Simulation summary

## NbBiO$_{4}$ (space group #30)
HSE06 results
calculated least direct gap: 4.33 eV
observed: NbBiO4 (P-1): band gap = 3.36 eV (powder, diffuse reflectance)

## AlKSi$_{2}$O$_{6}$ (space group #80)
r2SCAN0 results
calculated least direct gap: 7.91 eV
density: 2.51 g/cm³
energy above competing phases: 8 meV/atom
observed: AlKSi2O6 (leucite, I41/a): density = 2.5 g/cm³ (specific gravity)

## HSiBO3 (space group R3)
HSE06 results
calculated least direct gap: 7.93 eV

## Hf2O3(OH)2 (space group P21/m)
HSE06 results
calculated least direct gap: 6.14 eV
density: 7.94 g/cm³
energy above competing phases: 109 meV/atom

## AcKPoTe (space group #187)
HSE06 results
calculated least direct gap: 2.70 eV

## NbLiO$_{3}$ (space group #46)
HSE06 results
calculated least direct gap: 3.48 eV
observed: NbLiO3 (R3c): smallest direct gap = 3.8 eV (single crystal, optical absorption)

## Li$_{3}$BO$_{3}$ (space group #167), spin-paired calculation
GGA-PBE results
calculated least direct gap: 5.21 eV

## Ti$_{2}$CO$_{2}$ (space group #166)
HSE06 results
calculated least direct gap: 1.44 eV

## Ag$_{3}$K$_{3}$P$_{2}$ (space group #166)
HSE06 results
calculated least direct gap: 1.80 eV

## HBr$_{3}$ (space group #4)
HSE06 results
calculated least direct gap: 3.36 eV

## Hf5Sn2Te3Se9 (space group Cm)
HSE06 results
calculated least direct gap: 0.40 eV

## Cd$_{3}$TeSe$_{2}$I$_{4}$ (space group #6)
HSE06 results
calculated least direct gap: 1.68 eV
density: 4.02 g/cm³
energy above competing phases: 30 meV/atom

## Lu2H2TeSe (space group P3m1)
HSE06 results
calculated least direct gap: 2.24 eV

## CsHgScTe3 (space group Cmcm)
HSEsol results
calculated least direct gap: 1.43 eV
calculated band gap with spin-orbit coupling: 1.16 eV
density: 6.12 g/cm³
energy above competing phases: 0 meV/atom

## AlLuO$_{3}$ (space group #63)
HSE06 results
calculated least direct gap: 5.52 eV

## anti-K2NiF4-type Ba$_{4}$As$_{2}$O
HSE06 results
calculated least direct gap: 1.26 eV

## Zn2MnPd2O8 (space group C2/m)
r2SCAN+rVV10 results
calculated least direct gap: 1.53 eV

## ordered CsIn$_{0.5}$Ga$_{0.5}$H$_{2}$ (space group #11)
HSE06 results
calculated least direct gap: 1.10 eV

## NaOH·4H$_{2}$O (space group #6)
r2SCAN+rVV10 results
calculated least direct gap: 4.79 eV

## FePb$_{2}$SbO$_{6}$ (space group #146)
r²SCAN results
calculated least direct gap: 1.75 eV

## KFeO2 (space group Ima2)
r2SCAN+U results
calculated least direct gap: 3.67 eV

## NH2Cl3 (space group P21/m)
r2SCAN+D4 results
calculated least direct gap: 2.89 eV

## ReSnF$_{8}$ (space group #65)
r²SCAN results
calculated least direct gap: 1.53 eV

## V$_{2}$PdBr$_{6}$ (space group #162)
r2SCAN+U+rVV10 results
calculated least direct gap: 0.82 eV

## Mn$_{4}$Cs$_{3}$F$_{16}$ (space group #2)
r2SCAN+U results
calculated least direct gap: 1.57 eV

## Rb$_{3}$SbS$_{4}$ (space group #217)
HSE06 results
calculated least direct gap: 3.51 eV

## Na2SO4 (space group I-42m)
HSE06 results
calculated least direct gap: 6.79 eV
density: 2.08 g/cm³
energy above competing phases: 15 meV/atom
observed: Na2SO4 (phase not stated): density = 2.68 g/cm³ (single crystal, orthorhombic, from aqueous solution)

## TiRb$_{2}$TeS$_{2}$ (space group #12)
HSEsol results
calculated least direct gap: 1.72 eV
density: 3.32 g/cm³
energy above competing phases: 67 meV/atom

## IrTeI (space group #156)
HSE06 results
calculated least direct gap: 1.79 eV
calculated band gap with spin-orbit coupling: 1.26 eV

## SnAg$_{2}$SrSe$_{4}$ (space group #23)
HSEsol results
calculated least direct gap: 1.02 eV
calculated band gap with spin-orbit coupling: 0.56 eV
density: 5.83 g/cm³
energy above competing phases: 4 meV/atom

## Sb$_{2}$O$_{5}$ (space group #15)
HSE06 results
calculated least direct gap: 2.43 eV

## LuCu5S4 (space group Pmc21)
HSE06 results
calculated least direct gap: 1.92 eV